{"compound": "Ge1 Sb2 Se1 Te3", "system": "neutral selenium vacancy (V_Se) in a sheet, pure-element reservoirs, 28-atom supercell", "method": "MACE-MPA-0 (machine-learned potential)", "formation energy [eV]": 1.2}
{"compound": "magnesium monoxide(001) slab", "space_group": "Fm-3m", "system": "12.6 Å thick film", "method": "HSE06 hybrid DFT", "calculated band gap [eV]": 5.0, "lab value": "bulk MgO (Fm-3m): band gap 7.8 eV"}